Crystal; Space group; Case; Method; Cell volume per atom [Å³ per atom]; measured
V4Zn5; I4/mmm; -0.8% biaxial strain in the (001) plane; GGA-PBEsol; 13.3; unstrained V4Zn5 (I4/mmm): volume 14.22 Å³/atom (diffraction)